Calculated properties

MACE-MPA-0 (machine-learned potential) gives LaO4W (space group #15) a Hill shear modulus of 46.63 GPa, a Young's modulus E in the Hill approximation of 124.1 GPa, a Voigt-Reuss-Hill Poisson ratio ν_VRH of 0.330, a longitudinal wave speed cL in a polycrystal of 4.930 km s⁻¹, a shear sound speed (polycrystalline) of 2.482 km s⁻¹ and an elastic-constant Debye temperature TD of 342.7 K.

GGA-PBEsol predicts that BiMn2Na3O6 (space group #5) ((001) biaxial strain, ε = +0.75%) (remark: doubtful) has a directionally averaged hole effective mass (harmonic mean) of 1.801 m_0.

GGA-PBEsol predicts that CdMg4S6Zn (space group #10) has a computed VBM–CBM gap of 1.40 eV.

HSE12s predicts that Br4HgTi2 (space group #12) has a computed minimum vertical band gap of 0.563 eV.

r²SCAN predicts that TaIr3Ga2 (space group P4/mmm) (at 5 GPa) has a DOS within ~0.2 eV of EF of 0.252 states/eV per atom, a Hill shear modulus of 128.1 GPa, a Young's modulus E in the Hill approximation of 335.2 GPa, a single-crystal elastic constant C11 of 490.5 GPa, a single-crystal elastic constant C12 of 168.4 GPa and a single-crystal elastic constant C13 of 219.8 GPa.

WC gives AuBiSn2 (space group #166) (remark: doubtful: it includes the strain energy of another functional's geometry) an enthalpy of formation of 0.01 eV/atom.

DFT-LDA predicts that AgAl4CoPt2 (space group #65) has a DOS within ~0.2 eV of EF of 0.369 states/eV per atom.

HSE gives In3As2Sb (space group P-3m1) (remark: doubtful: it includes the strain energy of another functional's geometry) an enthalpy of formation of -0.07 eV/atom.

HSE predicts that AsAu5Ni (space group #123) has a computed VBM–CBM gap of 0.00 eV.

HSE predicts that Cd2MgO5Zn2 (space group #119) ((001) biaxial strain, ε = -1.6%) has a computed minimum vertical band gap of 1.896 eV and a median optical transition energy of 8.616 eV.

HSE predicts that IrNi3Ti4 (space group #166) ((0001) biaxial strain, ε = +0.8%) has a DOS within ~0.2 eV of EF of 0.785 states/eV per atom, an E_strained − E_unstrained of 1.411 meV per atom and an average in-plane normal stress (+ tensile, − compressive) of 1.640 GPa.

r²SCAN gives ClH3Pb2 (space group #164) (remark: doubtful: the gap is so narrow that the bands may be inverted) a directionally averaged hole effective mass (harmonic mean) of 0.428 m_0.

GGA-PBEsol gives LaPb2Pd (space group #63) an enthalpy of formation of -0.52 eV/atom.

GGA-PBEsol predicts that La2MgO6V (space group #148) has a DOS within ~0.2 eV of EF of 0.460 states/eV per atom, a spin polarisation near the Fermi level of 100 % and a highest spin magnetic moment among all atomic sites of 0.910 μB.

GGA-PBEsol predicts that β-O7V2Zn2 (space group #12) (-4.5% (001) biaxial strain, out-of-plane dimension fixed) (remark: doubtful: it relaxed to a cell whose proportions differ from the given one's by over 8%) has a directionally averaged hole effective mass (harmonic mean) of 2.258 m_0, an E_strained − E_unstrained of 46.08 meV per atom and an average in-plane normal stress (+ tensile, − compressive) of -14.71 GPa.

r²SCAN predicts that BaSrZnLaTe4 (space group P2/m) has an elastic-constant Debye temperature TD of 171.5 K.

LDA (VWN) predicts that AlN4ScY2 (space group #12) ([010] axis strained uniaxially by -1%) has a computed minimum vertical band gap of 1.087 eV.

In the lab, Cl (Cmce) at ambient pressure shows a volume of 28.86 Å³/atom (113 K, diffraction). HSE06+D3 gives Cl (space group #61) (under an applied pressure of 4 GPa) a volume of 23.1 Å³ per atom.

HSE gives KH3NBr (space group P21) a computed minimum vertical band gap of 5.410 eV.

r²SCAN+SOC gives O2Pr2S (space group #164) a DOS within ~0.2 eV of EF of 1.040 states/eV per atom, a highest spin magnetic moment among all atomic sites of 1.834 μB and a largest orbital moment magnitude on any atom of 0.310 μB.

PBEsol+U+D3(BJ) predicts that Cl6CuLi3 (space group #146) has a highest spin magnetic moment among all atomic sites of 0.686 μB.

SG4 predicts that C6H4S4 (space group #14) (under an applied pressure of 6 GPa) has a computed minimum vertical band gap of 0.697 eV.

SevenNet-l3i5 (machine-learned potential) predicts that MoNb9 (space group #123) has a volume of 18.1 Å³ per atom.

r²SCAN predicts that CoIrScSn (space group #216) has a K0 of 161 GPa.

revTPSS gives Fe7Al (space group Fm-3m) (remark: doubtful: it includes the strain energy of another functional's geometry) an enthalpy of formation of 0.02 eV/atom.

WC gives Cl6CuNa2Sn (space group #146) (under an applied pressure of 2 GPa) a DOS within ~0.2 eV of EF of 0.213 states/eV per atom.

r²SCAN predicts that MgPbSeTe (space group #31) (remark: doubtful) has a volume of 31.2 Å³ per atom.

BLYP predicts that elpasolite Br6Cs2NaY (space group #225) ((001) biaxial strain, ε = +0.8%) has a computed VBM–CBM gap of 4.05 eV.

r²SCAN predicts that Au5Zn (space group #189) has a length of lattice vector a of 4.982 angstrom, a cell length c of 4.754 angstrom, a density of 17.07 g/cc, a mean nearest-neighbour distance of 2.848 angstrom, a minimum first-shell coordination distance d_min of Au of 2.820 angstrom and a longest Au–neighbour distance in the first coordination sphere of 2.909 angstrom.

GGA-PBEsol gives Pd2RuV (space group #123) (fixed VRuCo2 cell) a mean nearest-neighbour distance of 2.513 angstrom and an average distance from the Pd site to its 12 nearest neighbors of 2.525 angstrom.

GGA-PBEsol gives CoTi5Zn4 (space group #123) a volume of 14.4 Å³ per atom.

GAM gives AlMnSn (space group #129) (up-down-up-down spin configuration) (remark: doubtful) an energy relative to the ferromagnetically initialized state of 90.42 meV per Mn atom.